DFT results

Within GGA-PBEsol, Rh6Cu3AlIn2 [C2/m] (remark: without LO-TO splitting) is found to have a highest optical phonon frequency at Γ of 350 1/cm.

Within rVV10, magnesium oxide (MgO) is found to have an atomic volume of 9.6 Å3/atom. When it is measured, the volume is 9.34 Å³/atom (diffraction).

Within GGA-PBEsol, Sb7O5F11 [C2] (at 5 GPa) is found to have a calculated bandgap of 3.60 eV.

Within HSE06 hybrid DFT, Sr2BiI [R-3m] is found to have a calculated minimum direct band gap of 1.603 eV and a harmonic mean of the directional hole effective masses of 0.416 m0.

Within r2SCAN meta-GGA, Mg2ZnBN3 [P63/mmc] (-2.25% biaxial strain in the (0001) plane) is found to have an atomic volume of 11.7 Å3/atom.

Cs2TlCl5 [I4mm] was studied in LAK, where its formation enthalpy equals -1.67 eV/atom.

In3Al2B3P8 [P222] (+2% biaxial strain in the (010) plane) was studied in r2SCAN meta-GGA, where its electron effective mass equals 0.30 m0.

IBr3 [P-1] (at 2 GPa) was studied in r2SCAN+D3(BJ), where its harmonic mean of the directional hole effective masses equals 1.663 m0.

Within r2SCAN meta-GGA, antimony trisulfide (Sb2S3) [R-3c] is found to have a calculated minimum direct band gap of 1.232 eV. Measurements on Sb2S3 (Pnma) find a smallest direct gap of 1.72 eV (single crystal, optical absorption).

Co4PdAl5 [P4/mmm] was studied in GGA-PBEsol, where its density of states within about 0.2 eV of the Fermi energy equals 0.371 states/eV per atom.

Within GLLB-SC, Sr2Ca2Sb2Se [I4/mmm] (on the lattice of Ba2Ca2Sb2Se) is found to have a calculated minimum direct band gap of 2.341 eV.

Within DFT-LDA, VPt8 [I4/mmm] (remark: doubtful: it includes the strain energy of another functional's geometry) is found to have a formation enthalpy of -0.27 eV/atom.